MACE-MPA-0 (machine-learned potential) predicts that In3GaAl4N2P6 (Cm) has a volume of 20 Å³ per atom.

HISS gives the pyrite-type lithium superoxide (001) surface (9.6 Å film) (remark: doubtful: it includes the strain energy of another functional's geometry) an E_surf of -2.1 J m-2.

GGA-PBEsol gives Ag2In2GeO6 (C2/m) (remark: doubtful) a static ε_r of 8.

rev-vdW-DF2 predicts that Au2FeCoF12 (P-1) has a volume of 14 Å³ per atom.

r²SCAN gives the ZrPdIn2 (110) surface (P4/mmm) (4.5 Å film) an E_surf of 1.2 J m-2.

r2SCAN-L predicts that Al10As5P3Sb2 (Pm) (remark: doubtful: it includes the strain energy of another functional's geometry) has a formation energy per atom of -0.2 eV atom⁻¹.

LDA predicts that CsKNa2Mg4Bi4 (I4mm) has a computed energy gap of 0.2 eV.

PET-OMAD-S (machine-learned potential) gives Ba4N2HBr (R-3m) a frequency of the lowest Γ-point optical mode (negative values denote imaginary frequencies) of 25.56 cm^-1.

HSE gives alpha-sodium monouranate a lattice parameter a of 5.710 Å, a unit-cell edge length b of 9.803 Å, a lattice parameter c of 3.493 Å, a mass density of 5.912 g/cm^3, a mean nearest-neighbour distance of 2.103 Å and a minimum nearest-neighbour distance of 1.888 Å. In the lab, it shows a = 9.762, b = 5.729, c = 3.496 Å (295 K, on the paper's own axes). In the lab, Na2UO4 (phase not stated) shows a density of 5.51 g/cm³.

r²SCAN predicts that the Ni3AgSn2Bi (010) surface (Cm) (10.4 Å film) has a computed energy gap of 0.0 eV.

HSE gives Cl incorporated on the Se sublattice in Y4CuSeS2 (P2/m) (1 in 4) a near-Fermi-level density of states (DOS, window half-width ≈ 0.4 eV) of 0.439 states/eV per atom.

LDA predicts that Nb incorporated on the Ti sublattice in TiSnS2Se2 (P-3m1) (1 in 4) (remark: doubtful) has a total spin magnetic moment of the cell of 0.419 μ_B and a maximum spin magnetic moment on a single atom of 0.115 μ_B.